DFT results

When the (11-20) surface of ThAl2 (P6/mmm) (6.6 Å film) is calculated with r²SCAN+rVV10, the density of states within about 0.2 eV of the Fermi level is 0.924 states/eV per atom. We ran PBEsol on tungsten on the niobium site (W_{Nb}) in NbMo₃N₄ (P6̄m2) (1 out of 4) and found that its density of states within about 0.4 eV of the Fermi level is 0.361 states/eV per atom. We ran PBE on the (100) surface of LuRu₂Si₂ (I4/mmm) (8.3 Å thick film) and found that its surface energy is 2.20 J/m². When GaAlBi₂ (P4̄m2) is calculated with PBEsol, the volume is 31.8 Å³ per atom. We ran PBEsol on NaLi5CdBr8 (Immm) and found that its shear modulus (Hill average) is 14.16 GPa, its Young's modulus (Hill average) is 35.44 GPa, its highest zone-centre vibration of the computed cell is 329.4 cm⁻¹ and its energy of mixing from Na6CdBr8 and Li6CdBr8 in the Fm-3m structure is 7.421 meV/atom. We ran PBEsol on a neutral O interstitial in CdZnO2 (R3m) (28-atom cell) and found that its largest shift of a host atom is 0.871 Å. We ran PBE on the (010) surface of MgZn₂O₃ (Imm2) (14.5 Å thick film) and found that its electron affinity is 4.49 eV. We ran HSE06 on a neutral O vacancy (site 4 of 4) in SrTaNO2 (C2/m) (40-atom cell) (remark: doubtful: the moment doesn't fit the electron count, so bands are partly filled on this k-mesh) and found that its calculated widest gap near the Fermi level is 1.204 eV, its calculated gap between filled and empty levels is 0.000 eV, its net spin moment of the cell is 1 μB and its largest spin moment on one atom is 0.056 μB. Experiment gives undoped SrTaNO2 (perovskite, I4/mcm) an optical gap of 2.1 eV (powder, from absorption onset wavelength, diffuse reflectance). When fluorine on the oxygen site (F_{O}) (next to 1 Si and 2 Sn) in Sn₃SiO₈ (Cmmm) (1 out of 16) is calculated with SevenNet-l3i5+D3(BJ) (machine-learned potential), the substitution energy is 0.04 eV. We ran PBEsol on Ga₃AlO₆ (Cm) and found that its lattice constant a is 12.15 Å, its lattice constant b is 3.005 Å, its lattice constant c is 5.773 Å and its β of the conventional cell is 104.0 °. We ran r²SCAN+rVV10 on sulfur on the oxygen site (S_{O}) in Mg₆SnPbO₂ (I4/mmm) (1 out of 6) and found that its density of states within about 0.4 eV of the Fermi level is 0.107 states/eV per atom. When a neutral missing germanium atom (v_{Ge}) in TiGeSi (Fdd2) (36-atom simulation cell) is calculated with r2SCAN, the density of states within about 0.4 eV of the Fermi level is 0.429 states/eV per atom. When a freestanding sheet of SnF₄ (I4/mmm) (1 layer thick) is calculated with LDA, the ionization energy is 10.93 eV. When the (001) surface of Hf₃C₂N (I4/mmm) (20.6 Å thick film) is calculated with PBE (remark: doubtful: it includes the strain energy of another functional's geometry), the surface energy is 1.78 J/m². When the (112̄0) surface of Sn₂GeSeTe₂ (P3m1) (8.5 Å thick film) is calculated with TPSS, the calculated band gap is 0.83 eV. When nitrogen on the oxygen site (N_{O}) (next to 1 Hf and 1 Ti) in HfGeTi₂O₈ (P3) (doped with 4.17% nitrogen) is calculated with HSE06, the calculated gap between filled and empty levels is 2.277 eV, the net spin moment of the cell is 1 μB and the largest spin moment on one atom is 0.567 μB. We ran PET-OMAD-S+D3(BJ) (machine-learned potential) on a neutral missing sulfur atom (v_{S}) (site 3 of 3) in Na₂Cu₄S₃ (C2/m) (36-atom simulation cell, with respect to the elemental phases) and found that its formation energy is 3.05 eV. We ran HSE06 on the (112̄0) surface of CdHgTe₂ (P3m1) (11.5 Å thick film) and found that its calculated smallest direct gap is 1.579 eV. When CdMnTe₂ (P312) is calculated with LDA (remark: not the ground state), the calculated band gap is 0.00 eV. As measured, CdMnTe2 (alloy, F-43m) has a band gap of 2.2 eV (293 K, optical absorption edge). We ran PET-OMat-S (machine-learned potential) on the (110) surface of Nb3MoCo2 (Fmm2) (8.5 Å film) and found that its surface energy is 2.51 J/m². We ran LDA on a freestanding sheet of α-TiNI (2L) and found that its work function is 5.51 eV. When neutral lithium in an interstitial position (Liᵢ) in GaN ((0001) biaxial strain ε = +2%, 36-atom cell, Ga-rich limit) is calculated with PBE (remark: doubtful: it includes the strain energy of another functional's geometry), the formation energy is 2.17 eV. When a neutral missing lead atom (v_{Pb}) in MgPbO₂ (P4/nmm) (32-atom simulation cell) is calculated with PBEsol (remark: doubtful: the moment doesn't fit the electron count, so bands are partly filled on this k-mesh), the net spin moment of the cell is 1.037 μB and the largest spin moment on one atom is 0.080 μB. When Ti₂CN (P4/mmm) is calculated with r2SCAN, the density of states within about 0.4 eV of the Fermi level is 0.286 states/eV per atom. When the (110) surface of ScInN₂ (P4/mmm) (4.5 Å thick film) is calculated with HSE06, the ionization energy is 4.07 eV. When a neutral missing boron atom (v_{B}) in α-LiBO₂ (32-atom simulation cell) is calculated with r²SCAN+rVV10, the net spin moment of the cell is 1 μB and the largest spin moment on one atom is 0.481 μB. We ran MACE-MPA-0 (machine-learned potential) on the (112̄0) surface of wurtzite CdTe (P6₃mc) (11.5 Å thick film) and found that its surface energy is 0.15 J/m². We ran CHGNet 0.3.0 (machine-learned potential) on AlInGa2P4 (I-42m) and found that its highest zone-centre vibration of the computed cell is 264.2 cm⁻¹ and its energy of mixing from InGaP2 and AlGaP2 in the P-4m2 structure is -5.560 meV/atom. We ran PBE+D3(BJ) on a freestanding sheet of 1T-TiSe₂ (P3̄m1) (4L) and found that its work function is 5.34 eV. We ran PBEsol on TiVO₄ (Pc) and found that its lattice constant a is 5.410 Å, its lattice constant b is 4.555 Å, its lattice constant c is 5.393 Å, its density is 4.490 g/cm³, its mean distance to the nearest neighbour is 1.851 Å and its β of the conventional cell is 115.0 °. We ran PBEsol on AgCuAl (Imm2) and found that its volume is 14.1 Å³ per atom. We ran r2SCAN on nitrogen on the oxygen site (N_{O}) (next to 2 Ca and 2 Zn) in CaZn₃O₄ (Amm2) (doped with 12.5% nitrogen) (remark: doubtful) and found that its largest spin moment on one atom is 0.586 μB.